Computed values

Task: estimate the r2SCAN result for substitutional S on the As site (S_As) in Al4As2GaInP4 (space group C2) (substitution level 1/6).
Answer: calculated largest gap near E_F 1.784 eV and calculated highest occupied to lowest unoccupied eigenvalue gap 0.000 eV

Task: estimate the PBE result for Ca substituting for Sc in ScGaN2 (space group R-3m) (14.3% Ca).
Answer: calculated largest gap near E_F 1.648 eV and calculated highest occupied to lowest unoccupied eigenvalue gap 0.000 eV

Measurements on B6As (R-3m) find a band gap of 3.47 eV.
Task: estimate the PBE result for boron subarsenide (space group R-3m).
Answer: calculated largest gap near E_F 2.665 eV and calculated highest occupied to lowest unoccupied eigenvalue gap 2.665 eV

Task: estimate the HSE06 result for a neutral O-site vacancy (V_O) (next to 1 Hf) in HfO6Pb2Ti (space group Cm) (supercell size: 30 atoms).
Answer: calculated largest gap near E_F 1.626 eV and calculated highest occupied to lowest unoccupied eigenvalue gap 1.516 eV

Experimentally, undoped ZrO2 (P21/c) has a band gap of 5.5 eV.
Task: estimate the PBE result for substitutional La on the Zr site (La_Zr) in rutile-type zirconium dioxide (space group P4_2/mnm) (substitution level 1/8).
Answer: calculated largest gap near E_F 3.499 eV and calculated highest occupied to lowest unoccupied eigenvalue gap 0.000 eV

Task: estimate the PBEsol result for a neutral C vacancy in wurtzite SnC (space group P63mc) (36-atom cell).
Answer: calculated largest gap near E_F 0.376 eV and calculated highest occupied to lowest unoccupied eigenvalue gap 0.000 eV

Q: What does HSE06 give for substitutional Cd on the Ga site (Cd_Ga) (site 2 of 2) in Ga2In2SSe3 (space group P3m1) (substitution level 1/8)?
A: The calculated largest gap near E_F is 0.906 eV and the calculated highest occupied to lowest unoccupied eigenvalue gap is 0.000 eV.

Q: What does HSE06 give for AlGaLi2O4 (space group C2/m)?
A: The calculated largest gap near E_F is 6.643 eV and the calculated highest occupied to lowest unoccupied eigenvalue gap is 6.643 eV.

In the lab, GaP (F-43m) shows a band gap of 2.25 eV (zincblende, indirect).
Q: What does TASK give for zinc-blende gallium phosphide (space group F-43m)?
A: The calculated largest gap near E_F is 2.434 eV and the calculated highest occupied to lowest unoccupied eigenvalue gap is 2.434 eV.

Q: What does LDA give for Ge2Mg6Si (space group Immm)?
A: The calculated largest gap near E_F is 0.338 eV and the calculated highest occupied to lowest unoccupied eigenvalue gap is 0.338 eV.

Task: estimate the r²SCANh+D4 result for Ga3Al9O16N2 (space group P1) (far pair) (remark: doubtful).
Answer: calculated largest gap near E_F 3.036 eV

Task: estimate the PBE result for substitutional Ga on the Al site (Ga_Al) (site 1 of 2) in Al3As5In2 (space group C2) (substitution level 1/9).
Answer: calculated largest gap near E_F 0.695 eV and calculated highest occupied to lowest unoccupied eigenvalue gap 0.695 eV

Q: What does HSE06 give for substitutional Ge on the Ga site (Ge_Ga) in Al3GaP4 (space group P-43m) (substitution level 1/4)?
A: The calculated largest gap near E_F is 1.901 eV and the calculated highest occupied to lowest unoccupied eigenvalue gap is 0.000 eV.

Q: What does r2SCAN give for GaAlAsSb (space group Cm)?
A: The calculated largest gap near E_F is 0.720 eV and the calculated highest occupied to lowest unoccupied eigenvalue gap is 0.720 eV.

Q: What does LDA give for a neutral Zn-site vacancy (V_Zn) (site 1 of 2) in MgS3Zn2 (space group P3m1) (+1% biaxial strain in the (0001) plane (cubic {111}), 24-atom supercell)?
A: The calculated largest gap near E_F is 2.251 eV and the calculated highest occupied to lowest unoccupied eigenvalue gap is 0.000 eV.

Task: estimate the r2SCAN result for Zr substituting for Sc (site 2 of 2) in Sc3InN4 (space group I4/mmm) (1 in 12).
Answer: calculated largest gap near E_F 0.994 eV and calculated highest occupied to lowest unoccupied eigenvalue gap 0.000 eV

Experiment gives undoped LiIO3 (P63) a band gap of 4.0 eV (room-temperature experimental gap).
Q: What does SCAN give for a neutral Li-site vacancy (V_Li) in hexagonal lithium iodate (supercell size: 30 atoms)?
A: The calculated largest gap near E_F is 3.642 eV and the calculated highest occupied to lowest unoccupied eigenvalue gap is 0.000 eV.

In the lab, SiO2 (P42/mnm) shows an optical gap of 8.75 eV (single crystal, 290 K, optical absorption threshold).
Q: What does HSE06@PBE give for stishovite (silica)?
A: The calculated largest gap near E_F is 7.701 eV and the calculated highest occupied to lowest unoccupied eigenvalue gap is 7.701 eV.

Q: What does rev-vdW-DF2 give for a neutral B-site vacancy (V_B) (site 3 of 3) in AlB3N4 (space group Pm) (supercell size: 32 atoms) (remark: doubtful: the moment doesn't fit the electron count, so bands are partly filled on this k-mesh)?
A: The calculated largest gap near E_F is 2.871 eV and the calculated highest occupied to lowest unoccupied eigenvalue gap is 0.000 eV.

Q: What does PBEsol give for a neutral N-site vacancy (V_N) (site 2 of 3) in InN5Sc4 (space group Immm) (supercell size: 30 atoms)?
A: The calculated largest gap near E_F is 0.419 eV and the calculated highest occupied to lowest unoccupied eigenvalue gap is 0.000 eV.

Q: What does LDA give for GeO4Sn (space group P-3m1)?
A: The calculated largest gap near E_F is 1.330 eV and the calculated highest occupied to lowest unoccupied eigenvalue gap is 1.330 eV.

Task: estimate the PBEsol0 result for HgS2SeZn2 (space group P3m1).
Answer: calculated largest gap near E_F 1.107 eV and calculated highest occupied to lowest unoccupied eigenvalue gap 1.107 eV

Task: estimate the PBE+D3(BJ) result for SSe7Sn4 (space group Pm).
Answer: calculated largest gap near E_F 0.499 eV and calculated highest occupied to lowest unoccupied eigenvalue gap 0.499 eV

Experiment gives undoped PbS (Fm-3m) a band gap of 0.41 eV (direct).
Task: estimate the PBE result for substitutional Se on the S site (Se_S) in rock-salt lead(II) sulfide (substitution level 1/16).
Answer: calculated largest gap near E_F 0.477 eV and calculated highest occupied to lowest unoccupied eigenvalue gap 0.477 eV

Q: What does PBEsol+D3(BJ) give for a neutral Al-on-P antisite in GaAl2PAs2 (space group P3m1) (24-atom cell) (remark: doubtful)?
A: The calculated largest gap near E_F is 0.208 eV.

Q: What does r²SCAN0 give for substitutional Bi on the S site (Bi_S) (next to 4 Zn) in Cd2HgS5Zn2 (space group R3m) (6.67% Bi doping)?
A: The calculated largest gap near E_F is 1.555 eV, the calculated highest occupied to lowest unoccupied eigenvalue gap is 1.555 eV, the total magnetization of the cell is 1 μ_B and the largest atomic spin magnetic moment is 0.318 μ_B.

When undoped Si3N4 (P31c) is measured, the optical gap is 5.6 eV (powder, diffuse reflectance edge).
Task: estimate the LDA result for a neutral N-site vacancy (V_N) (site 3 of 4) in α-silicon nitride (supercell size: 28 atoms).
Answer: calculated largest gap near E_F 1.224 eV and calculated highest occupied to lowest unoccupied eigenvalue gap 0.000 eV

Experimentally, undoped MgGeP2 (sphalerite, F-43m) has a band gap of 2.0 eV.
Task: estimate the PBE result for substitutional Ga on the Ge site (Ga_Ge) in magnesium germanium phosphide (space group Pna2_1) (substitution level 1/8).
Answer: calculated largest gap near E_F 1.330 eV and calculated highest occupied to lowest unoccupied eigenvalue gap 0.000 eV

Task: estimate the HSEsol result for a neutral In-site vacancy (V_In) in InO3Sc (space group R-3) (supercell size: 40 atoms).
Answer: calculated largest gap near E_F 2.709 eV, calculated highest occupied to lowest unoccupied eigenvalue gap 1.785 eV, total magnetization of the cell 3 μ_B and largest atomic spin magnetic moment 0.648 μ_B

Q: What does PBE give for neutral F in an interstitial position (F_i) in calcite-type manganese carbonate (supercell size: 40 atoms) (remark: doubtful)?
A: The calculated largest gap near E_F is 0.785 eV.

In experiments on undoped AgGaS2 (I-42d), the band gap is 2.7 eV (300 K, thermal gap).
Q: What does HSE06@PBE give for a neutral S vacancy in chalcopyrite AgGaS2 (space group I-42d) (32-atom cell)?
A: The calculated largest gap near E_F is 1.815 eV and the calculated highest occupied to lowest unoccupied eigenvalue gap is 1.815 eV.

Q: What does HSE06@PBE give for a neutral O-site vacancy (V_O) (site 1 of 4) in monoclinic lanthanum tantalate (space group P2_1/c) (supercell size: 24 atoms)?
A: The calculated largest gap near E_F is 3.879 eV and the calculated highest occupied to lowest unoccupied eigenvalue gap is 1.372 eV.